Crystal, Space group, Method, Volume per atom [Å^3/atom], expt.
CdAsP, C2, r2SCAN+rVV10, 23, -
MgGa, I4₁/a, PBEsol, 19, volume = 19.16 Å³/atom (diffraction)
Mn₃Ir₅, Cmmm, r2SCAN, 14, -
Sr₂WO₅, C2/m, HSE06, 14, -
ErCo₃Ga₂, P6/mmm, r2SCAN, 15, -
kröhnkite-type Na₂Cd(SO₄)₂·2H₂O, -, r2SCAN+rVV10, 10, volume = 10.84 Å³/atom (diffraction)
δ-AuSn, P6₃/mmc, r2SCAN, 23, volume = 22.35 Å³/atom (diffraction)
Mg₄Te₃S, Pmm2, r2SCAN, 31, -
MgAlH₅, C222₁, r2SCAN, 9, -
Ca₃AlSb₃, Pnma, r2SCAN, 30, -
Heusler LiNi2Ge, Fm-3m, r2SCAN, 11, -
Na4SiO4, P-1, r2SCAN, 13, volume = 12.71 Å³/atom (diffraction)
CaGd2O4, Fd-3m, r2SCAN, 16, -
HfZr2Ni, Cmcm, r2SCAN, 20, -
CuTaO₃, C2/m, r2SCAN, 14, -
KNa3WO5, C2/m, r2SCAN, 15, volume = 15.13 Å³/atom (diffraction)
Sr₂Sn, Pnma, r2SCAN, 38, volume = 37.95 Å³/atom (diffraction)
SrCa2MgSi2O8, P-3, r2SCAN, 12, -
YAlTeO₆, P-31c, r2SCAN, 12, -
NiCu7, Fm-3m, r2SCAN, 11, -
NbMn₂NiAs₂, Pmc2₁, r2SCAN, 15, -
Ca₂TiSnGe₂O₁₀, P-1, r2SCAN, 12, -
BaBe₂(PO₄)₂, P-3m1, r2SCAN0, 12, -
Rb₂AsCl₅, I4mm, r2SCAN+rVV10, 30, -